First-principles data

When YNiO<sub>3</sub> (Pm-3m) (at 3 GPa) is calculated with SevenNet-l3i5 (machine-learned potential), the volume is 10.5 Å³ per atom.
When Li<sub>2</sub>SbNbS<sub>6</sub> (R-3) is calculated with SevenNet-l3i5 (machine-learned potential), the volume is 20.1 Å³ per atom.
In the lab, unstrained InGaO3 (P63/mmc) shows a volume of 11.42 Å³/atom (diffraction). We ran PET-OMAD-S (machine-learned potential) on monoclinic InGaO<sub>3</sub> (+0.8% (001) biaxial strain) and found that its volume is 12.5 Å³ per atom.
When unstrained WB (I41/amd) is measured, the volume is 10.27 Å³/atom (diffraction). When alpha-WB (-0.8% (001) biaxial strain) is calculated with r²SCAN, the volume is 10.3 Å³ per atom.
We ran r²SCAN on ordered AlP<sub>0.8</sub>As<sub>0.2</sub> (I-4) (-2.4% [001] uniaxial strain) and found that its volume is 20.8 Å³ per atom.
When CoPtNi<sub>2</sub>Si<sub>4</sub> (Pm) (+2% (001) biaxial strain) is calculated with PBEsol, the volume is 12.7 Å³ per atom.
Measurements on Pd (Fm-3m) at ambient pressure find a volume of 14.71 Å³/atom (diffraction). We ran GFN1-xTB (tight binding) on Pd (at 7.5 GPa) and found that its volume is 15.1 Å³ per atom.
When PbSi<sub>3</sub>Ge<sub>4</sub> (Amm2) is calculated with SevenNet-0 (machine-learned potential), the volume is 24.6 Å³ per atom.
When CdZnS2 (P-6m2) (started as P-6m2) is calculated with PET-OMat-S (machine-learned potential), the volume is 22.7 Å³ per atom.
When Hf<sub>6</sub>C<sub>5</sub> (C2/m) is calculated with PET-OMAD-S (machine-learned potential), the volume is 13.4 Å³ per atom.
We ran PBEsol on ordered Sn<sub>0.5</sub>Ge<sub>0.5</sub>Te (R-3m) (+2% [11-20] uniaxial strain) and found that its volume is 28.6 Å³ per atom.
When YbMg<sub>2</sub>SbBi (P3m1) (-1.5% [0001] uniaxial strain) is calculated with SCAN, the volume is 28.2 Å³ per atom.
We ran rigid-ion Morse (force field) on ordered Sn<sub>0.25</sub>Ge<sub>0.25</sub>Si<sub>0.5</sub>O<sub>2</sub> (Imm2) (-1% (010) biaxial strain) and found that its volume is 9.4 Å³ per atom.
We ran PET-MAD-S 1.6 (machine-learned potential) on Mo2C (Pbcn) (-1.5% uniaxial strain along [100]) and found that its volume is 12.4 Å³ per atom.
We ran PBE on ordered Ta<sub>0.2</sub>Nb<sub>0.8</sub>N (R-3m) (at 6 GPa) and found that its volume is 10.6 Å³ per atom.
As measured, Fe (Im-3m) has a volume of 11.78 Å³/atom (298 K, diffraction). When ferrite (Fe) is calculated with r²SCAN, the volume is 11.7 Å³ per atom.